First-principles data

Calculations on C15 HfW2 (Fd-3m) with DFT (PBE) yield a mean density of states in a window of roughly ±0.4 eV centred on EF of 0.451 states/eV per atom.

With PET-OMat-S (machine-learned potential), we obtain for a 2D slab of CdTiBr3Cl3 (remark: doubtful: the cell and its end members may not have kept one structure) an alloy formation energy referenced to the corresponding CdTiCl6 and CdTiBr6 sheets of -5.261 meV/atom.

With DFT (PBEsol), we obtain for the (001) surface of TaW2 (Fmmm) (20.3 Å film) a mean density of states in a window of roughly ±0.2 eV centred on EF of 0.539 states/eV per atom.

Calculations on MgZnH4Se2O10 (P-1) with DFT (PBE) yield an atomic volume of 11.3 Å³ per atom.

Calculations on WMo (010) (Imma, no. 74) (t_film = 8.9 Å) with DFT (PBEsol) yield an E_vac − EF of 4.80 eV.

As measured, Zr (α (hcp), P63/mmc) has a mean surface energy of 1.9 J/m². With DFT (r2SCAN), we obtain for α-Zr (11-20) (P63/mmc, no. 194) (t_film = 9.7 Å) (remark: doubtful: it includes the strain energy of another functional's geometry) a surface formation energy of 1.75 J m-2.

Calculations on a neutral V_I center in SbSeI (Pnma, no. 62) (vs. pure elements, 24 atoms/cell) with PET-OMat-S+D3(BJ) (machine-learned potential) yield a formation energy of 2.02 eV.

With DFT (r2SCAN), we obtain for a neutral Y_In center (site 1 of 2) in Y3ScIn4Al4N12 (P3m1, no. 156) (vs. pure elements, 24 atoms/cell) a formation energy of -3.93 eV.

Calculations on Al3P2As (P3m1, no. 156) with DFT (PBE) yield a theoretical largest spacing between adjacent energy levels near the Fermi level of 1.373 eV and a theoretical E_LUMO − E_HOMO of 1.373 eV.

In experiments on CuInSe2 (chalcopyrite, I-42d), the bulk modulus is 62 GPa. With r2SCAN+rVV10, we obtain for CuAu-ordered CuInSe2 a bulk elastic modulus of 64 GPa.

In the lab, SiO2 (amorphous) shows a mean surface energy of 0.27 J/m² (surface enthalpy). Calculations on SiO2 (010) (Cc, no. 9) (t_film = 4.4 Å) with DFT (PBE) yield a surface formation energy of 0.54 J m-2.

Calculations on PtPdGeSi (Pmn21) with PET-MAD-S 1.6 (machine-learned potential) yield an E_f of -0.53 eV per atom.

With PBE+D3(BJ), we obtain for a 2D slab of InTe (P63/mmc, no. 194) (3-layer) an E_vac − E_CBM of 4.20 eV.

Calculations on a neutral V_P center in In2Al2N3P (Cm, no. 8) (vs. pure elements, 32 atoms/cell) with DFT (PBEsol) yield a formation energy of 2.17 eV.

Calculations on a sheet of BiSbSe3 (R3m) (2 layers) with hybrid DFT (HSE06) yield a theoretical Eg (direct) of 0.744 eV.

With MACE-MPA-0 (machine-learned potential), we obtain for CdSnAs2 (11-20) (R-3m, no. 166) (t_film = 6.0 Å) a surface formation energy of 0.46 J m-2.

Calculations on MgZn2Cd3O6 (C2) with DFT (PBEsol) yield a density of 5.855 g/cm^3, an average nearest-neighbor distance of 2.035 angstrom, a unit cell dimension a of 10.91 angstrom, a unit cell dimension b of 4.759 angstrom, a length of lattice vector c of 6.839 angstrom and a conventional-cell β of 110.0 deg.

Calculations on MgZnBi4O12 (Pm, no. 6) with DFT (PBE) yield a theoretical energy gap of 0.17 eV.

Calculations on a neutral V_Cd center (next to 3 S and 1 Se) in Cd2Zn6S7Se (P3m1, no. 156) (vs. pure elements, 48 atoms/cell) with DFT (PBEsol) yield a formation energy of 3.08 eV.

Experimentally, InCl (P213) has a volume of 29.56 Å³/atom (diffraction). With DFT (PBE), we obtain for InCl (Cmcm, no. 63) an atomic volume of 31.3 Å³ per atom.

Calculations on a neutral V_S center (next to 2 Mo and 1 Ta) in Ta2WMoS8 (Pmm2, no. 25) (vs. pure elements, 24 atoms/cell) with MACE-MPA-0 (machine-learned potential) (remark: doubtful: it includes the strain energy of another functional's geometry) yield a formation energy of 2.26 eV.

In the lab, Y2O3 (C2/m) shows a = 13.892, b = 3.494, c = 8.614 Å (synchrotron powder XRD, on the paper's own axes). Calculations on monoclinic Y2O3 with DFT (PBE) yield a unit cell dimension a of 14.06 angstrom, a unit cell dimension b of 3.502 angstrom and a length of lattice vector c of 8.656 angstrom.

With DFT (PBE), we obtain for YLuSe2F2 (R-3m) a theoretical largest spacing between adjacent energy levels near the Fermi level of 1.801 eV and a theoretical E_LUMO − E_HOMO of 1.801 eV.

Calculations on a neutral C_i center in RuB2 (Pmmn, no. 59) (calculated in a cell of 24 atoms) with DFT (r2SCAN) yield a mean density of states in a window of roughly ±0.4 eV centred on EF of 0.249 states/eV per atom.